Simulation summary

Calculations on Ga2PSb in C2/m with SOGGA11 yield a cell volume per atom of 20.4 Å³ per atom.

Calculations on Cd₂SSe in I4₁/amd, #141 (at a pressure of 2 GPa) with DFT-PBEsol yield a cell volume per atom of 20.5 Å³ per atom.

Calculations on MoW₂Ru₃Ni₆ in C2/m, #12 with DFT-r2SCAN yield a cell volume per atom of 12.5 Å³ per atom.

With PET-MAD-S 1.6+D3(BJ) (machine-learned potential), we obtain for KClF₂ in C2/m, #12 (remark: doubtful: it relaxed to a cell whose proportions differ from the given one's by over 8%) a cell volume per atom of 20.3 Å³ per atom.

Calculations on K₄H₂ClBr in P2/m, #10 (at a pressure of 8 GPa) with DFT-PBEsol yield a cell volume per atom of 20.6 Å³ per atom.

Calculations on PdAl₂ in Fm3̄m, #225 with optB88-vdW yield a cell volume per atom of 18.0 Å³ per atom.

Calculations on Ru₆Zn₂SiGe₃ in I4mm, #107 with DFT-PBEsol yield a cell volume per atom of 13.2 Å³ per atom.

Calculations on MnN in I4/mmm with optB88-vdW yield a cell volume per atom of 8.8 Å³ per atom.

With LAK, we obtain for Hf₂GaP in P6₃/mmc, #194 a cell volume per atom of 19.5 Å³ per atom.

Calculations on Ba₂MgS₂Br₂ in I4/mmm, #139 (+1% isotropic strain within the (100) plane) with PET-OMat-S (machine-learned potential) yield a cell volume per atom of 30.5 Å³ per atom.

Calculations on Mg2Zn3S3Se2 in R3m with vdW-DF3-opt2 yield a cell volume per atom of 22.1 Å³ per atom.

Calculations on Ti₃Os in Immm, #71 with DFT-PBEsol yield a cell volume per atom of 15.3 Å³ per atom.

With HISS, we obtain for BaGa2Sb in P4mm a cell volume per atom of 30.0 Å³ per atom.

Calculations on TaAgGa₂ in P4/mmm, #123 with DFT-HSE06 yield a cell volume per atom of 16.2 Å³ per atom.

With DFT-HSE06, we obtain for Al₄BP₅ in R3m, #160 a cell volume per atom of 18.8 Å³ per atom.

Calculations on Na₂Li₂CaP₂ in R3̄m, #166 with DFT-r2SCAN yield a cell volume per atom of 19.5 Å³ per atom.

With HSE12s, we obtain for MgScRuCu in F-43m a cell volume per atom of 15.8 Å³ per atom.

Calculations on Au2Cu in I4/mmm with DFT-HSE06 yield a cell volume per atom of 15.7 Å³ per atom.

With r2SCAN+D3(BJ), we obtain for Nb₂SnS₃Se₃ in P3m1, #156 a cell volume per atom of 21.8 Å³ per atom.

With DFT-PBEsol, we obtain for Sn6S5Te in C2/m a cell volume per atom of 24.8 Å³ per atom.

With N12, we obtain for Li₆YLuAs₄ in C2/m, #12 a cell volume per atom of 16.4 Å³ per atom.

Calculations on NbV₃O₁₀ in Pm, #6 with r2SCAN+D3(BJ) yield a cell volume per atom of 11.6 Å³ per atom.

With r2SCAN+D3(BJ), we obtain for WMoSe₃Te in P3m1, #156 a cell volume per atom of 21.6 Å³ per atom.

With OFR2, we obtain for ZrPtCu₂ in P4/mmm, #123 a cell volume per atom of 15.1 Å³ per atom.

Calculations on Na₃HgF₆ in R3, #146 with BLYP yield a cell volume per atom of 15.2 Å³ per atom.

Calculations on CaMg₅As₄ in P3̄m1, #164 (-1.5% isotropic strain within the (101̄0) plane) with DFT-r2SCAN yield a cell volume per atom of 21.8 Å³ per atom.

Calculations on Ag₄Pb₂S₂Te₃Se in P1, #1 with DFT-PBEsol yield a cell volume per atom of 29.3 Å³ per atom.

Calculations on NaBa2AgBr6 in R3 (at 0.5 GPa) with AM05 yield a cell volume per atom of 34.0 Å³ per atom.

With PET-OMat-S (machine-learned potential), we obtain for LaCo₂Al₂B in P4/mmm, #123 a cell volume per atom of 15.4 Å³ per atom.

With DFT (LDA), we obtain for Mg₄CuGa in I422, #97 a cell volume per atom of 18.0 Å³ per atom.

With AM05, we obtain for barium silicide in P6/mmm, #191 (uniaxial [112̄0] strain of -0.5%) a cell volume per atom of 24.3 Å³ per atom. As measured, unstrained BaSi2 (P6/mmm) has a volume of 26.87 Å³/atom (diffraction).

With DFT-HSE06, we obtain for thortveitite-type scandium digermanate (+1.5% isotropic strain within the (100) plane) a cell volume per atom of 12.6 Å³ per atom.